Calculated properties

r2SCAN meta-GGA run on tetragonal Pb2HfTiO6 (P4mm, no. 99) finished: volume = 13.3 Å³ per atom
DFT (PBE) run on thiospinel CoNi2S4, +1% equibiaxial strain in (100) finished: density of states within about 0.4 eV of the Fermi level = 0.570 states/eV per atom, energy relative to the unstrained cell = 1.659 meV/atom, mean in-plane stress, positive in tension = 1.890 GPa
DFT (PBEsol) run on Cr2PbGeI2, sheet, under an in-plane biaxial strain of +0.5% finished: largest spin moment on one atom = 3.632 μB
DFT (PBE) run on orthorhombic Li2BiSbS4 (Pmma, no. 51), under an applied pressure of 1 GPa finished: volume = 20.7 Å³ per atom
revTPSS run on rock-salt ScN (Fm-3m) finished: volume = 11.5 Å³ per atom [experimental value: volume = 10.94 Å³/atom (diffraction)]
r²SCAN+rVV10 run on hexagonal YBaPI2 (P-6m2, no. 187), under an applied pressure of 6 GPa finished: volume = 36.9 Å³ per atom
DFT-LDA run on Al2NP (P3m1) finished: lowest optical phonon at the zone centre (negative if imaginary) = 146.9 cm⁻¹
MACE-MPA-0 (machine-learned potential) run on rhombohedral InAlO3 (R3m, no. 160) finished: lowest optical phonon at the zone centre (negative if imaginary) = -130.6 cm⁻¹